{"compound": "LiScC", "space_group": "F-43m, cubic", "system": "[111] axis strained uniaxially by -2%", "method": "PBEsol", "remark": "doubtful", "low-frequency dielectric constant": 18.6}
{"compound": "rubidium tellurite", "space_group": "P321, trigonal", "method": "r²SCAN", "low-frequency dielectric constant": 6.9}
{"compound": "LuScGe2O7", "space_group": "C2", "method": "PBEsol", "low-frequency dielectric constant": 12.6}
{"compound": "ordered AuGaSe1.5S0.5", "space_group": "Cm, monoclinic", "method": "r²SCAN+D3(BJ)", "low-frequency dielectric constant": 9.7}
{"compound": "Ca3P2O8", "space_group": "C2/m", "method": "PBEsol", "remark": "doubtful: it relaxed to a cell whose proportions differ from the given one's by over 8%", "low-frequency dielectric constant": 34.3, "expt.": "Ca3P2O8 (α, P21/c): static permittivity = 9.4 (ceramic, microwave frequency, sintered 1500 C for 8 h)"}
{"compound": "ZnAlAsS", "space_group": "R3m, rhombohedral", "system": "(10-10) plane strained biaxially by +1%", "method": "PBEsol", "remark": "doubtful", "low-frequency dielectric constant": 10.8}
{"compound": "Ruddlesden-Popper distrontium titanate", "space_group": "I4/mmm, tetragonal", "system": "sheared by +1.5% between the [100] and [001] axes", "method": "r²SCAN", "low-frequency dielectric constant": 59.1, "expt.": "unstrained Sr2TiO4 (tetragonal Ruddlesden-Popper n=1, I4/mmm): static permittivity = 39.41 (ceramic, Hakki-Coleman dielectric resonator)"}
{"compound": "Ba2LaTaO6", "space_group": "C2/m", "system": "-3% biaxial strain in the (001) plane", "method": "r²SCAN+D3(BJ)", "low-frequency dielectric constant": 29.1, "expt.": "unstrained Ba2LaTaO6 (phase not stated): static permittivity = 37.1 (ceramic, microwave frequency)"}
{"compound": "RbMg4P2As", "space_group": "P4/mmm, tetragonal", "method": "PBEsol", "low-frequency dielectric constant": 15.5}
{"compound": "Cs2Rb4OTe2", "space_group": "C2/m, monoclinic", "method": "r²SCAN+D3(BJ)-ATM", "low-frequency dielectric constant": 9.1}
{"compound": "Li2RaSiS4", "space_group": "I-42m, tetragonal", "method": "PBEsol", "low-frequency dielectric constant": 9.0}
{"compound": "KBrCl2", "space_group": "R-3m, rhombohedral", "system": "sheared by +1.5% between the [1-100] and [0001] axes", "method": "r²SCAN", "low-frequency dielectric constant": 6.1}
{"compound": "KLuTe2", "space_group": "R-3m, rhombohedral", "method": "PBEsol", "low-frequency dielectric constant": 13.3}
{"compound": "SrLaAsS", "space_group": "R3m, rhombohedral", "system": "sheared by +5.4% between the [11-20] and [0001] axes", "method": "r²SCAN+D3(BJ)-ATM", "remark": "doubtful", "low-frequency dielectric constant": 20.2}
{"compound": "Na2AcYTeS3", "space_group": "Pm, monoclinic", "method": "PBEsol", "low-frequency dielectric constant": 14.3}
{"compound": "ordered LiAgSe0.5S0.5", "space_group": "Pm, monoclinic", "method": "r²SCAN", "remark": "doubtful", "low-frequency dielectric constant": 11.9}